DFT results

## hexagonal cadmium(II) sulfide, -2.4% biaxial strain in the (0001) plane
DFT (LDA) results
remark: without LO-TO splitting
highest Γ-point phonon frequency: 313 cm⁻¹
experiment: CdS (F-43m): highest zone-centre phonon = 246 cm⁻¹ (film, 4.1 nm, 100 K, in situ resonant Raman)

## tantalum(III) nitride (TaN) (No. 225), on the lattice of CrN
DFT-PBE results
remark: without LO-TO splitting
highest Γ-point phonon frequency: 624 cm⁻¹

## AlGaPAs (No. 26)
DFT-PBEsol results
remark: without LO-TO splitting
highest Γ-point phonon frequency: 430 cm⁻¹

## YGa2N3 (No. 63)
MACE-MPA-0 (machine-learned potential) results
remark: without LO-TO splitting
highest Γ-point phonon frequency: 660 cm⁻¹

## NaLaZr2O6 (No. 121)
SevenNet-0 (machine-learned potential) results
remark: without LO-TO splitting
highest Γ-point phonon frequency: 772 cm⁻¹

## ScGa3Al4N8 (No. 8)
MACE-MPA-0 (machine-learned potential) results
remark: without LO-TO splitting
highest Γ-point phonon frequency: 761 cm⁻¹

## titanium disulphide (TiS2), two-dimensional structure, on the lattice of TiSe2
DFT-PBE results
remark: without LO-TO splitting
highest Γ-point phonon frequency: 340 cm⁻¹

## Pb2SSe (No. 166), -1% uniaxial strain along [1-100]
DFT-PBE results
remark: without LO-TO splitting
highest Γ-point phonon frequency: 183 cm⁻¹